* lanthanum copper oxysulfide (P4/nmm, No. 129), single point on the r2SCAN geometry: B3LYP calculated bandgap 3.31 eV [experiment: band gap 3.1 eV (ZrCuSiAs type)]
* YGa (Cmcm, No. 63): r2SCAN E_coh 4.24 eV per atom
* sodium trihydrogen selenite (P21/c, No. 14): AM05 calculated bandgap 4.42 eV [experiment: optical gap 4.9 eV (single crystal, 298 K, approximate value, optical absorption edge)]
* cubic GaMo4S8: PBE formation energy per atom -0.79 eV per atom
* KEuGeS4 (P21, No. 4), cell and ions relaxed in r2SCAN+rVV10: mTASK calculated bandgap 0.00 eV [experiment: band gap 1.71 eV (monoclinic)]
* tetragonal potassium acid fluoride: r²SCAN0 (remark: the highest of several in any direction) LO phonon frequency at Γ 1688 cm-1
* chromic fluoride (R-3c, No. 167): r²SCAN-L (remark: in its own antiferromagnetic order) magnetic moment 0.00 μB/atom
* caesium-I: r²SCAN0 magnetic moment 0.00 μB/atom
* C15 LaRh2 (Fd-3m): HSEsol a 7.547 Å [experiment: a = 7.628 Å (diffraction)]
* samarium monoaluminate (Pnma, No. 62): PBE effective isotropic shear modulus μ 110 GPa, E_iso 273 GPa, aggregate Poisson's ratio 0.246, elastic constant C11 269 GPa, elastic constant C12 106 GPa, elastic constant C13 106 GPa [experiment: shear modulus 123 GPa (perovskite, isotropic aggregate)]
* RbAuI3 (C2/m): PBEsol a 13.340 Å, lattice constant c 8.437 Å, ∠(a, c) 118.45 ° [experiment: a = 13.447, b = 7.873, c = 8.767 Å (single crystal, 200 K, single-crystal X-ray diffraction, on the paper's own axes)]
* brownmillerite-type dicalcium ferrite: r²SCAN+D4 bulk modulus B_0 140 GPa
* Rb2Cu2TiS4 (P42/mcm, No. 132), single point on the r2SCAN geometry: r²SCANh calculated lowest direct bandgap 2.83 eV
* tetragonal thallium monosulfide (I4/mcm, No. 140): SCAN atomic volume 26.4 Å3/atom [experiment: volume 25.76 Å³/atom (diffraction)]
* orthorhombic disilver chromate: LAK calculated lowest direct bandgap 1.84 eV
* B19 TiPt (Pmma, No. 51): BEEF-vdW magnetic moment 0.00 μB/atom